First-principles data

When YSc2InN (P4/mmm) (+3% biaxial strain in the (100) plane) is calculated with LDA, the density of states within about 0.2 eV of the Fermi level is 0.530 states/eV per atom.
We ran PBEsol+D3(BJ) on famatinite-type Cu3AsSe4 (+1.5% (110) biaxial strain) and found that its density of states within about 0.2 eV of the Fermi level is 0.343 states/eV per atom.
We ran GGA-PBEsol on CaCu5-type LaCo5 (P6/mmm) and found that its density of states within about 0.2 eV of the Fermi level is 1.589 states/eV per atom, its spin polarisation near the Fermi level is -79.04 % and its largest spin moment on one atom is 1.434 μB. Experiment gives it an ordered moment of 1.6 μB (for Co, 293 K, time-of-flight neutron powder diffraction).
When Pt7Al (Fm-3m) is calculated with LDA (remark: doubtful: the average over energy may be far from the value at the Fermi level itself, and can even change the other way), the density of states within about 0.2 eV of the Fermi level is 1.093 states/eV per atom.